First-principles data

[rigid-ion Morse (force field)] cubic SrTiO3 [Pm-3m], -1.6% biaxial strain in the (001) plane: atomic volume = 11.9 Å^3/atom [lab value: unstrained SrTiO3 (Pm-3m): volume = 11.85 Å³/atom (diffraction)]